First-principles data

Compound & Space group & Case & measured & Theory & Calculated bandgap energy [eV] \\
\hline
InCuFe2S4 & I-42m & - & - & OFR2 & 0.00 \\
C$_{2}$H$_{6}$Cl$_{5}$TaTe & Cmc2$_{1}$, No. 36 & applied [010]–[001] shear of +3.6% & - & HSE06+D3 & 2.80 \\
MgHg$_{2}$ZnS$_{4}$ & R3m, No. 160 & - & - & HSE06 & 1.63 \\
NbWMoSe$_{6}$ & Cm, No. 8 & -2% equibiaxial strain in (010) & - & HSE06+D3(BJ) & 0.00 \\
Mg$_{2}$Mn$_{2}$S$_{3}$Te & R3m, No. 160 & at the lattice parameters of Mg$_{2}$Hg$_{2}$S$_{3}$Te & - & r2SCAN & 1.28 \\
BaCu2SnS4 & I222 & - & BaCu2SnS4 (P31): band gap = 1.9 eV & HSE06 & 2.02 \\
Cs2RbIrO6 & Fm-3m & - & - & LDA & 0.46 \\
ε-InSe & - & under uniaxial strain of +2.4% in the [11$\bar{2}$0] direction & unstrained InSe (P-6m2): band gap = 1.31 eV (4 K, near-band-edge photoluminescence peak) & HSE06+D3 & 1.03 \\